Calculated properties

1. ε-titanium hydride in I4/mmm, tetragonal: PBE bulk modulus 141 GPa [measured: bulk modulus = 142 GPa (powder, synchrotron X-ray diffraction to 90 GPa)]
2. PbPdTe in P213: r2SCAN+rVV10 bulk modulus 80 GPa